Computed values

SiB4Se4 (I-4) | HSEsol | electronic permittivity: 8.24 | lowest optical vibration at Γ: 161 cm⁻¹ | highest vibration at Γ, with the longitudinal shift: 756 cm⁻¹
cattierite (CoS2), double counting: fixed, bands: r2scan, kelvin: 600, wavelength: 5000 | r²SCAN+DMFT at 600 K with no U on the anions and a fixed double counting | paramagnet's gap in DMFT's optics: 0.0 eV | reflectance at 5000 nm by DMFT: 83 % | absorption coefficient at 5000 nm by DMFT: 24.3 per μm | weight of the conductivity under 0.5 eV by DMFT, as a share of the bands': 65 % | solar absorptance of a flat surface by DMFT: 59 % | daylight transmittance of a metal's 10 nm film by DMFT: 33 %; vs experiment: CoS2 (Pa-3): band gap 0 eV (a metal, no gap)
tetragonal Zr2Nb12N (P4mm, tetragonal) | DFT (r2SCAN) | volume: 17.7 Å³ per atom
rhombohedral WO3 (R3, rhombohedral) | r²SCAN+U | density: 5.68 g/cm³ | energy above competing phases: 29 meV/atom; vs experiment: WO3 (P21/c): density 7.16 g/cm³ (specific gravity)
(21-30)-oriented hexagonal NF3 surface (P63, hexagonal) | r²SCAN+rVV10 | surface energy: 0.08 J/m²
In5Ta5O4(CN2)F20 (P4mm) | hybrid DFT (HSE06) | magnetic moment: 0.00 μB per atom
Ta3Mo4Re2Fe (P4/mmm) | DFT (PBEsol) | phonon-limited resistivity at 300 K along the best direction: 11.52 μΩ cm | mean spin polarisation of a current that phonons alone scatter: -60 % | size of the mean spin polarisation of a current that phonons alone scatter: 60 % | largest spin polarisation along any direction of a current that phonons alone scatter: 60 %
cubic LuHf7Os8 (Pm-3m, cubic) | DFT (r2SCAN) | formation energy: -0.72 eV per atom
TcAlGe (I4mm), (110) surface | DFT (r2SCAN) | surface energy: 1.93 J/m²
cubic CaC2 (Pa-3, cubic), temperature: 600, bands: hse06, doping: 21 | r²SCAN's bands fitted to HSE06's (with spin-orbit coupling) | band gap of the bands used, in HSE06 with spin-orbit coupling, negative for an overlap: 4.59 eV
rhombohedral TiTaO2 (R-3m, rhombohedral) | SCAN | formation energy: -2.47 eV per atom
Ca5CuO6 (C2/m) | r²SCAN+U | magnetic moment: 0.00 μB per atom
monoclinic SnAs (C2/m, monoclinic) | r²SCAN+rVV10 | magnetic moment: 0.00 μB per atom
orthorhombic ZrSn2O6 (Pbcn, orthorhombic) | hybrid DFT (HSE06) | theoretical least direct gap: 4.33 eV
(001)-oriented tetragonal Fe3Cu2Au3 surface (P4/mmm, tetragonal) | DFT (r2SCAN) | work function: 4.88 eV
trigonal Li2LaSe2 (P-3m1, trigonal) | r²SCAN+rVV10 | magnetic moment: 0.00 μB per atom
rhombohedral Ag8SF6 (R-3, rhombohedral) | DFT (r2SCAN) | shear modulus: 5 GPa | Young's modulus: 15 GPa
(010)-oriented orthorhombic Ho2HfO2N2 surface (Pbam, orthorhombic) | DFT (r2SCAN) | surface energy: 1.29 J/m²
rhombohedral Al2(CN2)3 (R-3c, rhombohedral) | hybrid DFT (HSE06) | magnetic moment: 0.00 μB per atom
Ti3BeB5 (Amm2) | DFT (r2SCAN) | density: 4.30 g/cm³ | cohesive energy: 6.37 eV/atom | states at Fermi level: 0.215 per eV per atom
Ac3S4 (Pnma) | r²SCAN+rVV10 | formation energy: -2.47 eV per atom
rhombohedral ZnCN2 (R-3m, rhombohedral) | DFT (r2SCAN) | bulk modulus: 124 GPa
tetragonal Rb2AgI (P4/mmm, tetragonal) | DD-r²SCANH with spin-orbit coupling | excess of the least direct gap over the band gap by DD-r2SCANH: 0.27 eV
orthorhombic MgSe2O5 (Pbcn, orthorhombic) | r²SCAN+rVV10 | shear modulus: 40 GPa | Young's modulus: 101 GPa
(20-1)-oriented monoclinic Bi3S4Cl surface (C2/m, monoclinic) | DFT (r2SCAN) | surface energy: 0.16 J/m²
GdAlO3 perovskite | Boltzmann equation in r²SCAN (remark: without scattering by spins) | ratio of the best direction's lattice thermal conductivity to the worst's at 300 K by the Boltzmann equation in r2SCAN: 1.28 | lattice thermal conductivity in its worst direction at 300 K by the Boltzmann equation in r2SCAN: 8.64 W/(m K) | mean lattice thermal conductivity in r2SCAN at 300 K: 9.9 W/(m K)
cubic Sr4Al7Si16 (P-43n, cubic) | DFT (r2SCAN) | formation energy: -0.19 eV per atom
tetragonal BiOI | r²SCAN+rVV10 | volume: 24.5 Å³ per atom; vs experiment: volume 24.16 Å³/atom (diffraction)
ZrNbGe (I4/mmm) | r²SCAN with the coupling to phonons | Sommerfeld coefficient γ in r2SCAN: 4.49 mJ/(mol K²)
cubic OsTe2 (Pa-3, cubic), temperature: 600, bands: hse06, doping: 21 | Boltzmann transport at a constant relaxation time (r²SCAN's bands fitted to HSE06's, with spin-orbit coupling) | peak power factor with electrons at 600 K for 10 fs: 4.8 μW/(cm K²) | peak power factor with electrons at 600 K for 10 fs along the best axis: 4.8 μW/(cm K²) | ratio of the best axis's peak power factor with electrons at 600 K to the worst axis's at that doping: 1.0 | Seebeck coefficient with 10²¹ holes per cm³ at 600 K from the bands alone: 192 μV/K | conductivity mass with 10²¹ holes per cm³ at 600 K: 3.23 mₑ | complexity factor with 10²¹ holes per cm³ at 600 K: 1.6
cubic LaY3BiTe3 (Pm-3m, cubic) | DFT (r2SCAN) | shear modulus: 30 GPa | Young's modulus: 76 GPa
monoclinic GaAlSe2Br2 (Pm, monoclinic), gap: G0W0, wavelength: 193, period: 100, width: 30, height: 150 | r²SCAN with the gap of G0W0@r²SCAN, with independent particles | film's refractive index n at 193 nm: 2.63 | film's extinction coefficient k at 193 nm: 0.66